When Sr2GaSbO6 (I4/m) is measured, the band gap is 3.52 eV (powder, 295 K, diffuse reflectance). When Sr2GaSbO6 (space group I4/m) is calculated with PBE0, the theoretical E_gap is 4.0 eV. We ran rSCAN on Li7O2Cl3 (space group I4/mmm) and found that its theoretical E_gap is 5.7 eV. We ran HISS on NiW3B4 (space group Cm) (applied [100]–[010] shear of +1.8%) and found that its theoretical E_gap is 0.0 eV. We ran DFT-LDA on Pb4MgTeSe4 (space group I4/m) (on the lattice of Pb4CdTeSe4) and found that its theoretical E_gap is 0.7 eV. We ran SCAN+rVV10 on nickel(II) perrhenate (NiRe2O8) (space group P-3m1) ((0001) biaxial strain, ε = +1%) and found that its theoretical E_gap is 3.2 eV. When Au2CdSnS3Se (space group Cm) (fixed Ag2CdSnS3Se cell) is calculated with HSE06 hybrid DFT, the theoretical E_gap is 0.9 eV. As measured, unstrained BaAl2O4 (P63) has a band gap of 5.8 eV (approximate). When barium aluminum oxide (BaAl2O4) (space group C2) (uniaxial strain ε = -3.6% along [001]) is calculated with SCAN+rVV10, the theoretical E_gap is 4.7 eV. We ran DFT-LDA on CoPbF6 (space group R-3) and found that its theoretical E_gap is 0.0 eV. When Zn2SnSiSbAs3 (space group P1) is calculated with DFT (PBEsol), the theoretical E_gap is 0.3 eV. We ran HSE06 hybrid DFT on Hf2RuAu (space group Fm-3m) and found that its theoretical E_gap is 0.0 eV. We ran HSE12s on Zr3PdAl3Ge2 (space group P-62m) and found that its theoretical E_gap is 0.0 eV. When LuHfNbO6 (space group P-31c) is calculated with DD-RSH-CAM, the theoretical E_gap is 6.4 eV. We ran r2SCAN meta-GGA on Ni3Sb (space group P6_3/mmc) and found that its theoretical E_gap is 0.0 eV. When In2AlGaTe4 (space group I-42m) is calculated with HISS, the theoretical E_gap is 0.0 eV. We ran GFN1-xTB (tight binding) on Ag4Cl3Br (space group I-42m) (-1.5% uniaxial strain along [001]) and found that its theoretical E_gap is 2.6 eV. We ran HSE06 hybrid DFT on InB2As3 (space group Imm2) and found that its theoretical E_gap is 0.7 eV. We ran GW (G₀W₀@r²SCAN) on In3GaSe4 (space group R3m) ((0001) biaxial strain, ε = -1.5%) and found that its theoretical E_gap is 1.6 eV. As measured, unstrained ZnSiP2 (I-42d) has a band gap of 2.14 eV (124 K, pseudodirect or indirect, weak, E perpendicular to c, possibly defect-related, absorption). We ran DD-r²SCANH on chalcopyrite zinc silicon diphosphide (space group I-42d) ((100) biaxial strain, ε = +2%) and found that its theoretical E_gap is 2.0 eV. When RbBe4As3 (space group P4/mmm) is calculated with PBEsol+SOC, the theoretical E_gap is 0.3 eV. When Pd2NiSn (space group Fm-3m) is calculated with r2SCAN meta-GGA, the theoretical E_gap is 0.0 eV. We ran HSEsol+SOC on In3GaBi4 (space group I-42m) and found that its theoretical E_gap is 0.0 eV. When SrAu3Zn2 (space group P6/mmm) is calculated with r2SCAN meta-GGA, the theoretical E_gap is 0.0 eV. We ran r2SCAN meta-GGA on CuInSiGeO6 (space group R3) and found that its theoretical E_gap is 0.0 eV. We ran HSE06 hybrid DFT on TaRh2Cu (space group P4/mmm) and found that its theoretical E_gap is 0.0 eV. We ran HSE06 hybrid DFT on Ca3SSe2 (space group P-3m1) (at 1 GPa) and found that its theoretical E_gap is 3.0 eV. In the lab, unstrained C (diamond, Fd-3m) shows a band gap of 5.5 eV (bulk). When C (space group Fd-3m) (+3.38% shear strain between [001] and [110]) is calculated with HSE06 hybrid DFT, the theoretical E_gap is 5.2 eV. We ran r2SCAN meta-GGA on CuCNSe (space group P6_3mc) (fixed CuCNS cell) and found that its theoretical E_gap is 1.8 eV. We ran DFT (PBEsol) on Si2AsN3 (space group P2_1) and found that its theoretical E_gap is 1.7 eV. When KNa2As (space group Pmmn) is calculated with HSE06 hybrid DFT, the theoretical E_gap is 0.6 eV. When KAg3TiSe4 (space group P-43m) is calculated with HSE06 hybrid DFT, the theoretical E_gap is 2.2 eV. Experiment gives unstrained LiNbO3 (trigonal, R3c) a band gap of 4.2 eV (single crystal). We ran evGW@r²SCAN on ferroelectric lithium metaniobate (space group R3c) ((11-20)-plane biaxial strain: +1%, cell clamped out of plane) and found that its theoretical E_gap is 6.0 eV. When VRuCo2 (space group P4/mmm) is calculated with HSE12s, the theoretical E_gap is 0.0 eV.